DFT results

PET-OMat-S (machine-learned potential) run on IrMgPtTi (F-43m, No. 216) (remark: doubtful: the cell is unstable against strain in DFT) finished: elastic constant C11 = 115.8 GPa, elastic constant C12 = 202.3 GPa, elastic constant C44 = 86.75 GPa
MS2 run on BrClFr (C2/m, No. 12) finished: computed direct band gap = 2.778 eV
HSE run on Ga3GeLa2 (Pmm2, No. 25) finished: D(E) averaged from about 0.2 eV below to about 0.2 eV above E_F = 0.309 states/eV per atom
MACE-MPA-0 (machine-learned potential) run on MgBePH (P3m1) finished: atomic volume = 12 Å3/atom
r2SCAN+rVV10 run on AgCo2Sn4 (R-3m, No. 166) finished: D(E) averaged from about 0.2 eV below to about 0.2 eV above E_F = 0.497 states/eV per atom
PET-OMat-S (machine-learned potential) run on CdLa2O2 (I4/mmm, No. 139) finished: atomic volume = 23 Å3/atom
MACE-MPA-0 (machine-learned potential) run on ThCr2Si2-type SrCo2Si2 (I4/mmm), +0.5% biaxial strain in the (001) plane (remark: without LO-TO splitting) finished: highest-frequency Γ mode without LO–TO splitting = 324 cm^-1
r²SCAN run on Bi4CdGa4O (R3m, No. 160) finished: lowest ω_opt(Γ) (< 0 if imaginary) = -56.66 cm^-1
optB88-vdW run on RuAsP (Pmn21) (remark: doubtful: it includes the strain energy of another functional's geometry) finished: formation energy from the elements = -0.4 eV per atom
r²SCAN run on zinc-blende GaAs (F-43m), +1.2% uniaxial strain along [111] (remark: without LO-TO splitting) finished: highest-frequency Γ mode without LO–TO splitting = 265 cm^-1 [experimental value: unstrained GaAs (F-43m): highest zone-centre phonon 268.2 cm⁻¹ (far-infrared ellipsometry)]
GGA-PBEsol run on C4Hf2MoSi (P3m1, No. 156), +2.25% strain applied along the [1-100] axis (remark: doubtful: the cells may differ in a second way, such as a distortion that only some of them made, so their differences needn't come from the stated change) finished: E(ε) − E(0) = 3.649 meV atom⁻¹
MACE-MPA-0 (machine-learned potential) run on MoNi3 (P63/mmc, No. 194) finished: lowest ω_opt(Γ) (< 0 if imaginary) = 95.43 cm^-1
r²SCAN run on IrPdO4 (Cmmm), +1.5% biaxial strain in the (001) plane finished: atomic volume = 11 Å3/atom
r²SCAN run on Al5Si (Cmmm, No. 65) finished: D(E) averaged from about 0.2 eV below to about 0.2 eV above E_F = 0.384 states/eV per atom, directionally averaged bare plasma frequency = 11.22 eV, directionally averaged resistivity–mean free path product = 5.789 10⁻¹⁶ Ω m²
PET-OMAD-S (machine-learned potential) run on CGe5SiSn (Pm, No. 6) finished: formation energy from the elements = 0.2 eV per atom
HSE run on InNZr2 (R3m, No. 160) finished: computed band gap = 0.0 eV
GGA-PBEsol run on BaHLiS (P4/nmm, No. 129) finished: compression modulus = 35 GPa
HSEsol run on rutile SnO2 (P42/mnm), +4.5% shear strain between [001] and [110] finished: computed direct band gap = 2.655 eV [experimental value: unstrained SnO2 (rutile, P42/mnm): band gap 3.8 eV (powder, UV-vis-NIR diffuse reflectance)]
r²SCAN run on Sc2InYN4 (P4mm) finished: hole conductivity effective mass (directional harmonic mean) = 0.415 m0
r²SCAN run on Sc2Ru3Ir (R-3m), on the lattice of Sc2Fe3Ir finished: lowest ω_opt(Γ) (< 0 if imaginary) = 75.48 cm^-1
DFT-LDA run on BaLu3 (P4/mmm), on the lattice of BaLa3 finished: D(E) averaged from about 0.2 eV below to about 0.2 eV above E_F = 2.175 states/eV per atom, mean magnitude of the group velocity on the Fermi surface = 1.612 10⁵ m/s
r²SCAN run on Al3GaS4Se2 (Cm) finished: atomic volume = 25 Å3/atom
r2SCAN+D3(BJ) run on CdF6Pb (R-3, No. 148) (remark: doubtful: it includes the strain energy of another functional's geometry) finished: formation energy from the elements = -2.2 eV per atom
HISS run on V3Zn4 (P6/mmm) finished: computed band gap = 0.0 eV
r2SCAN+D4 run on BiBr6Li2Rb (R-3, No. 148) finished: electron effective mass = 0.88 m0
r²SCAN run on Ga3TiV2 (Cmmm, No. 65), +2.4% strain applied along the [010] axis (remark: without LO-TO splitting) finished: highest-frequency Γ mode without LO–TO splitting = 320 cm^-1
HSE run on AuBe5-type ZrNi5 (F-43m) finished: formation energy from the elements = -0.3 eV per atom [experimental value: formation enthalpy -210 kJ/mol]
MACE-MPA-0 (machine-learned potential) run on Pt3S2Se6 (P1, No. 1) (remark: doubtful: the cell and its end members may not have kept one structure) finished: formation energy referenced to the R-3 phases of Pt3Se8 and Pt3S8 = 18.46 meV atom⁻¹
MS1 run on TaTiMo3 (I4mm) finished: atomic volume = 16 Å3/atom
PET-MAD-S 1.6 (machine-learned potential) run on InGa3Sb4 (P-4m2) finished: atomic volume = 30 Å3/atom
r²SCAN run on Au2PtZn (P4mm, No. 99), in the NiAu2Zn lattice finished: D(E) averaged from about 0.2 eV below to about 0.2 eV above E_F = 0.248 states/eV per atom, directionally averaged bare plasma frequency = 7.342 eV, Drude ħω_p (ab-plane component) = 6.919 eV, Drude plasma energy ħω_p along the c axis = 8.122 eV, directionally averaged resistivity–mean free path product = 10.73 10⁻¹⁶ Ω m², ρ_0λ within the basal plane = 11.54 10⁻¹⁶ Ω m²
RS-DDH run on defect chalcopyrite magnesium gallium selenide finished: computed band gap = 3.1 eV [experimental value: band gap 2.96 eV (defect chalcopyrite-like, tetragonal, powder, 300 K, UV-Vis-NIR diffuse reflectance)]